trigonal ordered NbWSe2.5Te1.5 [No. 156], antimony at the tellurium position (Sb_Te) (site 1 of 3), 1/9 substitution by r²SCAN+rVV10 (remark: doubtful) => electronic DOS in a window of about ±0.4 eV centered on the Fermi energy 0.523 states/eV per atom
triclinic BiSbSeTe2 [No. 1] by HSE06@PBE (remark: doubtful: the step to a band edge, which was taken from another method's bands, may not hold here) => theoretical gap between the highest occupied and lowest unoccupied levels 0.000 eV
monoclinic hafnium vanadium selenide (HfVSe4) [No. 12] by PBEsol => magnetization M 0.2 Bohr magnetons per atom
α-Ga2O3 [No. 167], (0001) slab, d_slab = 9.0 Å by HSE06@PBE => E_vac − E_VBM 8.3 eV
rhombohedral Li2TaSbO6 [No. 146], neutral lithium-site vacancy (V_Li) (site 1 of 2), 40-site supercell by PBEsol => avg. 1NN radial relaxation around the defect (+ outward, − inward) 0.090 Å, largest atomic shift in the host crystal 0.093 Å
orthorhombic lithium silver antimonide (Li2AgSb) [No. 63], (100) slab, d_slab = 8.1 Å by HSE06@PBE => E_vac − E_VBM 3.7 eV
ferrite (Fe), (001) slab, d_slab = 21.2 Å by PBE => work function Φ 3.9 eV; vs experiment: work function = 4.67 eV ((001) face)
MgZnAl4O8 [F-43m] by MACE-MPA-0+D3(BJ) (machine-learned potential) => transverse elastic wave velocity in the polycrystal 5.007 km/s, Debye temperature from elastic wave velocities 783.5 K
trigonal Ti3CN2 [No. 164] by PBE => electronic DOS in a window of about ±0.2 eV centered on the Fermi energy 0.381 states/eV per atom
Sn2GeSi [R3m] by MACE-MPA-0 (machine-learned potential) => formation energy from the elements 0.1 eV/atom
tetragonal ordered AlP0.6As0.4 [No. 119], neutral antisite aluminum on the phosphorus sublattice (Al_P) (site 1 of 2), 50-site supercell by r²SCAN => total spin moment ms of the cell 2 Bohr magnetons, largest atomic spin magnetic moment 0.251 Bohr magnetons
orthorhombic PdSeS [No. 29], (010) slab, d_slab = 17.6 Å by r²SCAN => CBM depth below vacuum 4.4 eV